Calculated properties

low-temperature trivanadium pentoxide by r2SCAN+U -> ΔE$_{f}$ -2.52 eV/atom [observed: formation enthalpy = -1979 kJ/mol (powder, 298.15 K, combustion calorimetry)]